Calculated properties

Crystal  Symmetry  Method  Result  experimental value
trigonal SrNa2Se2  #164  r2SCAN+rVV10  volume 27 Å³ per atom  -
orthorhombic dipotassium triselenide  #36  r2SCAN+rVV10  volume 30 Å³ per atom  volume = 30.89 Å³/atom (diffraction)
B4 magnesium selenide  -  r2SCAN meta-GGA  density 3.26 g/cm³; energy above competing phases -728 meV/atom; cohesive energy 3.59 eV/atom  MgSe (phase not stated): density = 4.21 g/cm³, cohesive energy = 3.43 eV per atom (heats of formation)
orthorhombic cadmium dichloride  #58  r2SCAN+rVV10  net moment 0.0 μB per atom  -
LuO(OH)  P21/m  GGA-PBE  calculated band gap 3.8 eV  -
Mo3NiB3  Cmcm  DFT-LDA  volume 10 Å³ per atom  -
monoclinic TaCoO4  #13  r2SCAN meta-GGA  static permittivity 22  -
orthorhombic SnTl2O3  #62  r2SCAN+rVV10  energy of formation -1.3 eV per atom  -
rhombohedral TaScC2  #166  r2SCAN meta-GGA  energy of formation -0.8 eV per atom  -
tetragonal AgLiCs2Br4  #115  the Bethe-Salpeter equation (on r2SCAN's bands)  binding energy of the lowest singlet exciton by the Bethe-Salpeter equation 1.024 eV; height of the first bright exciton above the lowest singlet 0.000 meV; total oscillator strength of the first bright exciton 1.13 per nm³; height of the lowest singlet exciton above the lowest triplet 228.4 meV  -
ZnHCl  P212121  r2SCAN+rVV10  calculated band gap 4.9 eV  -
rhombohedral Ta4TbC5  #166  PET-OMat, quasi-harmonic to first order, on a structure that the potential relaxed and DFT didn't  thermal expansion along c at 300 K by a learned potential 9.4 10⁻⁶/K  -
orthorhombic PdNaH  #63  r2SCAN meta-GGA  calculated band gap 0.0 eV  -
monoclinic beryllium diphosphate  #5  r2SCAN+rVV10  calculated least direct gap 7.38 eV  -
tetragonal In2Cd5Te8  #119  r2SCAN+rVV10  hole mass in the heaviest direction 0.67 mₑ; holes' distance to the next band at their edge 0.07 eV; electrons' least distance to the next band, among the states near their edge 0.12 eV; holes' least distance to the next band, among the states near their edge 0.00 eV; distance from the electrons' edge to the other spin's 0.00 eV; distance from the holes' edge to the other spin's 0.00 eV  -
trigonal RaGeTeO6  #149  HSE06 hybrid DFT  calculated band gap 4.8 eV  -